First-principles data

| Compound | Symmetry | System | Theory | Result | observed |
|---|---|---|---|---|---|
| monoclinic cobalt manganese oxide (Co₄MnO₈) | P2₁/c, no. 14 | - | r2SCAN | average volume per atom 8.6 A^3/atom | - |
| Sr2Th4H13 | Pmm2 | - | r2SCAN | enthalpy of formation -0.60 eV/atom | - |
| LiInS2 | Pnnm | - | HSE06 | calculated smallest direct band-gap energy E_g,dir 2.07 eV | LiInS2 (Pna21): band gap 3.56 eV (295 K, optical transmittance) |
| orthorhombic cobalt molybdenum nitride (Co₃MoN₄) | Pmn2₁, no. 31 | (110)-oriented surface | r2SCAN | surface energy σ 1.23 J/m² | - |
| CoNi6Ga | R-3m | - | r2SCAN | max. atomic moment 2.03 Bohr magnetons; magnetisation μ_0M 0.69 T; magnitude of the spin polarization at the Fermi level 67 %; E(lowest non-FM order) − E(FM) 10 meV per magnetic atom | - |
| monoclinic cobalt gallium oxide (CoGa₆O) | P2₁/c, no. 14 | - | r2SCAN | average volume per atom 16.2 A^3/atom | - |
| ZnMn2(PO4)2·H2O | P21/c | - | r²SCAN+U | net spin moment 0.00 Bohr magnetons per atom | - |
| orthorhombic PtGeO₃ | Pmma, no. 51 | - | r2SCAN | calculated smallest direct band-gap energy E_g,dir 1.27 eV | - |